Task: estimate the GLLB-SC result for Tl3Al3P3SbAs2 [No. 157] (at 8 GPa).
Answer: calculated energy gap 0.94 eV

Task: estimate the HSE06@PBE result for SnSi2 [P3m1].
Answer: calculated energy gap 0.60 eV

Experimentally, unstrained Ga0.75In0.25Sb (alloy, F-43m) has a band gap of 0.5 eV (polycrystal, 300 K, electrical and optical).
Task: estimate the HSE03 result for InGa3Sb4 [No. 160] (at the lattice parameters of InAl3Sb4).
Answer: calculated energy gap 0.00 eV

Q: What does HSE06@PBE give for Ge3Si3N8 [C2]?
A: The calculated energy gap is 4.52 eV.

Q: What does mBJ give for CsRbCd2F6 [No. 225] (uniaxial [111] strain of +1%)?
A: The calculated energy gap is 6.28 eV.

In the lab, unstrained GaS (P63/mmc) shows a band gap of 2.5 eV.
Q: What does PBE+D3 give for beta-GaS [P63/mmc] (+0.8% biaxial strain in the (0001) plane)?
A: The calculated energy gap is 1.43 eV.

Experiment gives BaSrTi2O6 (alloy, Pm-3m) a band gap of 3.46 eV (film, optical absorption edge).
Q: What does DFT (PBEsol) give for BaSrTi2O6 [Fm-3m]?
A: The calculated energy gap is 1.82 eV.

Task: estimate the DFT (PBE) result for PbCaZrHfO6 [No. 216] (at the lattice parameters of PbCaZrTiO6).
Answer: calculated energy gap 3.30 eV